First-principles data

| formula | space group | functional | average volume per atom [Å³ per atom] | experimental value |
|---|---|---|---|---|
| Br1 F2 K1 Tl2 | P2_1/m | r²SCAN+rVV10 | 25 | - |
| Al2 In2 Y3 | C2/m | r2SCAN | 25 | - |
| La1 Li1 N3 Pa1 | Cmcm | r2SCAN | 14 | - |
| Li2 Mg2 O12 S3 | Pbcn | r2SCAN | 12 | volume 11.87 Å³/atom (diffraction) |
| Cs5AgAs2 | R-3m | r²SCAN+rVV10 | 39 | - |
| C13H20Br2O5 | P1 | r²SCAN+rVV10 | 9 | volume 9.97 Å³/atom (173 K, diffraction) |
| Cs2 O2 Rb1 Rh1 | Pnnm | r²SCAN+rVV10 | 27 | - |
| Co4 Ni1 S8 V1 | R3m | r2SCAN | 15 | - |
| Ag1 Bi1 Cs1 Rb1 | Ama2 | r²SCAN+rVV10 | 41 | - |
| Au2 Ba1 In1 Zn2 | P-3m1 | r2SCAN | 23 | - |
| C1 N1 Zr2 | C2/c | r2SCAN | 13 | - |
| C49 HfSi2 | Cmcm | r2SCAN | 16 | volume 16.23 Å³/atom (diffraction) |